Simulation summary

| Crystal | Space group | Case | Functional | Remark | Result | observed |
|---|---|---|---|---|---|---|
| tetragonal Fe2PtPd | #123 | spins ferromagnetic | PW91 | - | calculated band gap 0.00 eV | - |
| orthorhombic Si2CO6 | #21 | - | AM05 | doubtful | hole effective mass (harmonic mean over directions) 2.268 m0 | - |
| tetragonal Ba2TiNbO6 | #123 | +2% uniaxial strain along [100] | SevenNet-0 (machine-learned potential) | - | strain energy per atom 3.452 meV/atom; uniaxial stress (+ tensile, − compressive) 3.920 GPa | - |
| zincblende cadmium telluride | - | +1% biaxial strain in the (110) plane, other dimensions held | PBEsol | without LO-TO splitting | ω_max(Γ) 137 1/cm | unstrained CdTe (F-43m): highest zone-centre phonon 141 cm⁻¹ (Raman scattering) |
| tetragonal Ni2PCl | #115 | +1.6% biaxial strain in the (110) plane, other dimensions held | PBE | - | average nearest-neighbor distance 2.236 Å; shortest P–X distance (X in the first shell) 2.177 Å; longest P bond length in the first coordination shell 2.177 Å | - |
| monoclinic HfZr3C4 | #12 | -3% biaxial strain in the (010) plane | PBE | - | longest Zr bond length in the first coordination shell 2.342 Å; strain component in the direction normal to (010) 1.696 % | - |
| tetragonal Ni5Au3 | #139 | -3% biaxial strain in the (110) plane | r²SCAN | - | density of states N(E) averaged over approximately EF ± 0.2 eV 1.266 states/eV per atom; spin polarization P close to the Fermi level -75.57 %; maximum spin magnetic moment on a single atom 0.749 Bohr magnetons | - |
| CuPt-ordered Ga2PAs | - | - | PBEsol | - | mean atomic volume 21.7 Å³ per atom | - |
| tetragonal WGeSi | #107 | - | PBE | - | theoretical density 10.82 g/cc; average nearest-neighbor distance 2.649 Å; lattice parameter a 3.287 Å; cell length c 8.084 Å; mean distance d_avg of the 10 nearest atoms from the W site 2.684 Å | - |
| Cu3Mg2CdSb4 | P-42m | - | TPSS | - | density of states N(E) averaged over approximately EF ± 0.2 eV 0.400 states/eV per atom | - |
| rutile titanium dioxide | #136 | - | GFN1-xTB (tight binding) | - | energy per atom referenced to the Pbca structure 3.97 meV/atom | - |
| rhombohedral Mg6Sb3As | #166 | at 3 GPa | HSE06@PBE | - | calculated band gap 0.72 eV | - |